First-principles data

Experimentally, PbSe (Fm-3m) has a band gap of 0.26 eV (rocksalt, direct). With DFT (PBE), we obtain for rock-salt PbSe [No. 225] a calculated maximum bandgap in the neighbourhood of the Fermi energy of 0.384 eV and a calculated electronic gap between occupied and empty levels of 0.384 eV. In the lab, ZrN (Fm-3m) shows a work function of 3.9 eV. With DFT (PBE), we obtain for the rock-salt ZrN(110) surface [No. 225] (film thickness 11.4 Å) a work function Φ of 2.8 eV. Calculations on neutral zinc on the cadmium site in MgCdZn2S4 [No. 156] (32-site supercell) with HSE06@PBE yield a calculated maximum bandgap in the neighbourhood of the Fermi energy of 2.853 eV and a calculated electronic gap between occupied and empty levels of 2.853 eV. With PBE+D3(BJ), we obtain for a scandium substitutional on zirconium in Hf2ZrSe6 [No. 164] (1/4 substitution) a cell parameter a of 3.726 Å, a c of 17.96 Å, a ⟨d⟩ from the doped site to its 6 NNs of 2.676 Å and a change in average atomic volume of -1.191 %. As measured, MoSe2 (3-layer polytype, R3m) has an optical gap of 1.4 eV (nanostructure, 2 layers, 4 K, photoluminescence). With vdW-DF-C09, we obtain for 3R-MoSe2 a calculated electronic band gap of 0.8 eV. With HSEsol, we obtain for the MgSnSSe(11-20) surface [No. 160] (film thickness 3.9 Å) a CBM depth below vacuum of 2.7 eV. With DFT (PBE), we obtain for a tin substitutional on tantalum in TaNbC2 [No. 156] (1/9 substitution) a substitution energy of 3.1 eV. With DFT (PBEsol), we obtain for the KHS(010) surface [No. 11] (film thickness 9.7 Å) a distance between the top and bottom atomic planes of the slab of 8.425 Å and a smallest interatomic separation of 1.362 Å. With DFT (PBEsol), we obtain for the NbAlN2(11-20) surface [No. 164] (film thickness 5.8 Å) a density of states within about 0.2 eV of the Fermi energy of 0.271 states/eV per atom. In the lab, GaAs (F-43m) shows a band gap of 1.42 eV (zincblende, 297 K, earlier measurement quoted from literature). Calculations on zinc-blende GaAs [F-43m] with DFT (PBE) yield a calculated electronic band gap of 0.2 eV. When Bi2Te3 (R-3m) is measured, the electron affinity is 5.2 eV. Calculations on a two-dimensional crystal of Bi2Te3 [No. 166] (2-layer-thick film) with hybrid DFT (HSE06) yield a CBM depth below vacuum of 4.4 eV. With DFT (PBEsol), we obtain for SnGeSeS3 [No. 1] a ΔE_mix vs. I-4 SnGeS4 and I-4 SnGeSe4 of 1.774 meV/atom. With DFT (r2SCAN), we obtain for the laurionite-type HPbOBr(100) surface (film thickness 3.6 Å) a distance between the top and bottom atomic planes of the slab of 4.529 Å and a smallest interatomic separation of 0.970 Å. With SevenNet-0 (machine-learned potential), we obtain for ZrNiSi2 [No. 31] a bulk elastic modulus of 148 GPa. With PBEsol+D3, we obtain for GaAlSbAs [No. 24] (remark: doubtful: it includes the strain energy of another functional's geometry) an E_form of -0.2 eV/atom. Calculations on a calcium substitutional on barium in rock-salt BaO [No. 225] (1/16 substitution) with DFT (PBE) yield a cell parameter a of 5.532 Å, a ⟨d⟩ from the doped site to its 6 NNs of 2.608 Å and a change in average atomic volume of -2.150 %. Calculations on a neutral vacancy on the tungsten sublattice in WSe2 [No. 194] (24-atom supercell at -4.5% (0001) epitaxial strain) with rev-vdW-DF2 yield a calculated electronic gap between occupied and empty levels of 0.000 eV. Calculations on Ga3Al2InSb6 [No. 8] with r2SCAN+rVV10 (remark: doubtful: the cells may differ in a second way, such as a distortion that only some of them made, so their differences needn't come from the stated change) yield a density of states within about 0.4 eV of the Fermi energy of 0.361 states/eV per atom. With DFT (LDA), we obtain for Al2AsP [No. 115] a volume of 21 Å3/atom. Calculations on the CuInO2(11-20) surface [No. 160] (film thickness 7.0 Å) with DFT (PBEsol) (remark: doubtful: the gap is so narrow that the bands may be crossed or inverted) yield a calculated smallest valence-to-conduction band gap at the same k-point of 0.058 eV. Measurements on NbC (Fm-3m) find a mean surface energy of 2.35 J/m². Calculations on the cubic NbC(110) surface (film thickness 11.0 Å) with DFT (r2SCAN) yield a surface formation energy of 3.2 J/m2. Calculations on In substituting for Mo in WMoS4 [Pmma] (1 in 4) with PET-OMat-S+D3(BJ) (machine-learned potential) yield a substitution energy of 4.9 eV. Calculations on a two-dimensional crystal of SbVC2 [No. 160] (1L) with hybrid DFT (HSE06) (remark: doubtful: the step to a band edge, which was taken from another method's bands, may not hold here) yield an ionisation energy of 6.3 eV. Calculations on an antimony substitutional on germanium in GeSi3C3Sn [No. 156] (1/4 substitution) with DFT (LDA) (remark: doubtful) yield a substitution energy of 1.2 eV.